crystal; space group; case; theory; remark; result; measured
CSnV2 MAX phase; P63/mmc; (0001) facet; r2SCAN; -; E_surf 1.49 J m⁻²; -
BaNb7O9; P4/mmm; -; phonons alone in r²SCAN, at 300 K; -; "r2SCAN electron mean free path at 300 K, including any spin-orbit correction 8.9 nm; phonon-limited electrical resistivity at 300 K 35.45 μΩ cm"; -
Ge3Os2; Pbcn; (201) facet; r2SCAN; -; E_surf 2.02 J m⁻²; -
cubic spinel cadmium indium oxide; -; -; AMSET (on r²SCAN's bands); -; "electron mobility in the photodiode 312.0 cm²/Vs; hole mobility in the photodiode 9.6 cm²/Vs"; -
CaO6W2; Imma; no spin; HSE06; -; calculated electronic band gap 0.00 eV; -
As2Ni4Pr; P42/mnm; -; r2SCAN; "4f moments left out; the magnetic order is undecided"; magnetization M 0.05 Bohr magnetons per atom; -
CuGe4Zr2; Cmcm; (041) facet; r2SCAN; -; workfunction 4.79 eV; -
Ge2O3Sr; Cmcm; -; r²SCAN+rVV10; -; formation energy per atom -1.94 eV/atom; -
indium(II) telluride (InTe); I4/mcm; -; PBEsol; -; calculated electronic band gap 0.00 eV; band gap = 0.4 eV (tetragonal TlSe-type, 77 K, scanning tunnelling spectroscopy)
KSe8Sn4; R-3m; -; r²SCAN+rVV10; -; average volume per atom 31.9 Å³ per atom; -
B3Rh7; P63mc; -; r2SCAN; -; "r2SCAN resistivity of a square wire of width 8 nm at 300 K, including any spin-orbit correction 117.1 μΩ cm; Drude scattering time τ at 300 K 7.42 fs; phonon-limited resistivity at 77 K from the Ziman formula (r2SCAN, including any spin-orbit correction) 17.99 μΩ cm; r2SCAN plasma frequency 2.45 eV; temperature coefficient of the phonon-limited resistivity at 300 K (r2SCAN, with any spin-orbit correction) 0.366 % per K; r2SCAN electrical resistivity anisotropy ratio (max/min, including any SOC correction) 1.07"; -
LaLuS3; Pnma; -; HSE06; -; "calculated minimum vertical gap between the valence and conduction bands 3.46 eV; calculated fundamental gap including spin–orbit effects 3.35 eV"; -
NiPr2Sn6; Amm2; -; r2SCAN; -; "ρ 7.46 g/cm³; signed distance to the hull of all other phases (positive above) -4 meV/atom; electronic DOS g(EF) 0.27 per eV per atom"; -
AlTaO4; Pbcn; temperature: 300; Boltzmann equation in PET-MAD, on a structure that the potential relaxed and DFT didn't; -; "directionally averaged lattice contribution to the thermal conductivity at 300 K (MLFF + BTE) 11.06 W/m-K; largest principal value of the lattice thermal conductivity tensor at 300 K (machine learning interatomic potential, phonon BTE) 13.88 W/m-K; min. principal κL (300 K, BTE, MLIP) 7.40 W/m-K; anisotropy factor κ_lat(max)/κ_lat(min) at T = 300 K from the BTE with MLIP force constants 1.88; isotopically pure mean κL at 300 K (MLIP, BTE) 11.07 W/m-K; average phonon broadening relative to mode frequency at 300 K from the BTE with a machine-learning force field 1.28 %"; AlTaO4 (C2/m): thermal conductivity = 3.9 W/(m K) (polycrystal, 94.5% dense, 298 K, laser flash with DSC heat capacity)
AlB6Nb2; P6/mmm; -; r²SCAN+rVV10; -; average volume per atom 9.0 Å³ per atom; -
CSc3Si; P4/mbm; -; r2SCAN; -; bulk modulus K 114 GPa; -
CdCuGaS3; C2221; temperature: 300; Boltzmann equation in r²SCAN; -; "orientationally averaged κ_lat at 300 K from r2SCAN 5.4 W/m-K; lowest principal lattice thermal conductivity at 300 K from the phonon Boltzmann equation with r2SCAN force constants 4.13 W/m-K; ratio of maximum to minimum directional lattice thermal conductivity at 300 K from the Boltzmann transport equation with the r2SCAN functional 1.49; mean relative phonon linewidth at 300 K (BTE, r2SCAN) 2.43 %; proportion of κL due to wave-like phonon tunnelling at 300 K (Boltzmann equation, r2SCAN) 2.55 %"; -
Na2SnS3; Cmc21; -; HSE06; -; calculated electronic band gap 3.04 eV; -
CHf3Sn; Cmcm; -; PBEsol; -; formation energy per atom -0.70 eV/atom; -
Ba2O9Ta5; P4/mmm; -; r2SCAN; -; "minimum plasma frequency over all directions 0.99 eV; largest principal plasma frequency 3.83 eV; unscreened plasma frequency along a 3.83 eV; plasma frequency ωp along b 3.83 eV; ħω_p,c 0.99 eV; root-mean-square Fermi speed ⟨v_F²⟩^(1/2) 6.34 10⁵ m/s"; -
CaCuFS; P4/nmm; -; DD-r²SCANH with spin-orbit coupling; -; calculated electronic band gap 3.60 eV; -
spinel cobalt(II) chromite; -; -; r2SCAN; -; "maximum local magnetic moment 2.42 μ_B; magnetisation μ0M 0.49 T; min(E_non-FM) − EFM -83 meV per magnetic atom"; saturation moment per atom = 0.0257 μB (spinel, 0 K)
ordered Mg0.5Cd0.5Se; P-4m2; -; Boltzmann equation in r²SCAN+rVV10; -; "ratio of maximum to minimum directional lattice thermal conductivity at 300 K from the Boltzmann transport equation with the r2SCAN functional 1.20; lowest principal lattice thermal conductivity at 300 K from the phonon Boltzmann equation with r2SCAN force constants 6.00 W/m-K; average frequency-normalised phonon broadening at 300 K from r2SCAN including dispersion interactions 1.2 %; average lattice thermal conductivity at 300 K from the Boltzmann transport equation with r2SCAN 6.81 W/m-K"; -
CuCd2GaSe4; I-42m; -; r2SCAN; -; formation energy per atom -0.65 eV/atom; -